Calculated properties

rock salt BaO(110) slab, 11.7 Å slab | HSE06@PBE | calculated band gap: 2.83 eV [lab value: bulk BaO (Fm-3m): band gap 4.2 eV (single crystal)]
trigonal HgZnSSe (P3m1, #156), neutral Se_S, 36-atom supercell | HSE06 | calculated widest gap near the Fermi level: 0.929 eV | calculated gap between filled and empty levels: 0.929 eV
Li4BaN2 (I41/amd) | PET-OMat-S (machine-learned potential) | formation energy: -0.44 eV per atom
orthorhombic InGa2PSb2 (Imm2, #44), neutral Sb_Ga (next to 2 P and 2 Sb), 30-atom supercell | PBEsol | mean outward shift of the defect site's first shell of neighbours: 0.207 Å | largest shift of a host atom: 0.442 Å
TiNbInC (P-6m2), Cl substituting for C, 1 in 8 | r2SCAN (remark: doubtful: it includes the strain energy of another functional's geometry) | substitution energy: 2.85 eV
Ag | r2SCAN (remark: doubtful) | density of states within about 0.4 eV of the Fermi level: 0.274 states/eV per atom
triclinic Cd3Zn2S3TeSe (P1, #1) | PET-OMAD-S (machine-learned potential) | volume: 24.6 Å³ per atom
rutile-type ZrO2(100) slab (P4_2/mnm, #136), 4.9 Å slab | r2SCAN | calculated band gap: 4.73 eV [lab value: ZrO2 (phase not stated): band gap 5.8 eV (gate oxide)]
InScAl2O6 (P21/c) | PBEsol (remark: doubtful: it includes the strain energy of another functional's geometry) | formation energy: -2.69 eV per atom
tetragonal Si8C5Ge3 (P-4, #81), As_C (site 4 of 4), sublattice concentration 1/10 | PBE | calculated widest gap near the Fermi level: 0.278 eV | calculated gap between filled and empty levels: 0.000 eV
W2MoS4Se2, Fe_W (next to 6 S) in a sheet, x_Fe = 16.7% | AM05 | electron affinity: 4.73 eV
monoclinic Mg4Zn2CdO7 (C2/m, #12) | r2SCAN | density: 5.343 g/cm³ | mean distance to the nearest neighbour: 2.070 Å | lattice constant a: 9.693 Å | lattice constant b: 4.326 Å | lattice constant c: 6.767 Å | β of the conventional cell: 97.70 °
Rh(111) slab, 8.8 Å slab | r2SCAN | calculated band gap: 0.00 eV [lab value: bulk Rh (Fm-3m): band gap 0 eV (a metal, no gap)]
L12 PtFe3 (Pm-3m), (111) surface, 8.6 Å film | PBE | calculated band gap: 0.00 eV
IrSi2, (111) film, about 10 Å thick | PBEsol | density of states within about 0.2 eV of the Fermi level: 0.598 states/eV per atom
monoclinic In2GeSiO7 (Cm, #8) | MACE-MPA-0 (machine-learned potential) | shear modulus (Hill average): 51.88 GPa | Young's modulus (Hill average): 137.3 GPa | Poisson's ratio (Hill average): 0.323 | longitudinal speed of sound in a polycrystal: 6.202 km/s | transverse speed of sound in a polycrystal: 3.172 km/s | elastic Debye temperature: 450.5 K
tetragonal CsFe2As2(101) slab (I4/mmm, #139), 10.8 Å slab | r2SCAN (remark: doubtful: it includes the strain energy of another functional's geometry) | surface energy: 0.57 J/m²
monoclinic CdSbSe3 (C2/m, #12), 2D sheet, 1-layer-thick film | PBE+D4 | ionization potential: 5.71 eV
WP2 (Cmc21), (010) surface, 5.6 Å film | PBEsol | surface energy: 1.66 J/m²
CdZn3S2O2 (Amm2) | PBE+U (remark: doubtful: it includes the strain energy of another functional's geometry) | energy of mixing from CdZn3O4 and CdZn3S4 in the Amm2 structure: 12.88 meV/atom
TaSe2, vanadium dopant on a Ta site in a sheet, sublattice concentration 1/12 | PBEsol | substitution energy: 0.26 eV
WMo3S8 (Pmm2), neutral Mo vacancy (site 3 of 3), 24-atom cell | PBE+D3(BJ) | mean outward shift of the defect site's first shell of neighbours: -0.006 Å | largest shift of a host atom: 0.050 Å
monoclinic Ni2PAs(010) slab (C2/m, #12), 7.0 Å slab | r2SCAN | calculated band gap: 0.00 eV
monoclinic CaSb2(010) slab (P2_1/m, #11), 4.3 Å slab | PW91 | calculated band gap: 0.00 eV [lab value: bulk CaSb2 (P21/m): band gap 0 eV (a metal, no gap)]
tetragonal MgCd4Se5(100) slab (I-4m2, #119), 6.4 Å slab | PBE+D3(BJ) | ionization potential: 5.53 eV
HfZr4N5 (Immm), (010) surface, 9.1 Å film | vdW-DF (remark: doubtful: it includes the strain energy of another functional's geometry) | surface energy: 1.47 J/m²
MgLa2TiO6 (P21/c), (010) surface, 5.7 Å film | LDA (remark: doubtful: it includes the strain energy of another functional's geometry) | surface energy: 1.34 J/m²
tetragonal WSi2 (I4/mmm), (101) surface, 5.9 Å film | PBEsol | work function: 5.05 eV [lab value: WSi2 (I4/mmm): work function 4.62 eV]
trigonal Sn2S3Se (P3m1, #156), Bi_Se, sublattice concentration 1/4 | PET-OMat-S (machine-learned potential) (remark: doubtful: it includes the strain energy of another functional's geometry) | substitution energy: 1.51 eV
orthorhombic ZrPtSi2 (Pmn2_1, #31) | MACE-MPA-0 (machine-learned potential) | volume: 15.7 Å³ per atom
hexagonal Sr2AgAuBi2(11-20) slab (P-6m2, #187), 7.4 Å slab | PET-OMAD-S (machine-learned potential) | surface energy: 0.69 J/m²
orthorhombic GaAl2AsP2 (Imm2, #44) | MACE-MPA-0+D3(BJ) (machine-learned potential) | bulk modulus: 93 GPa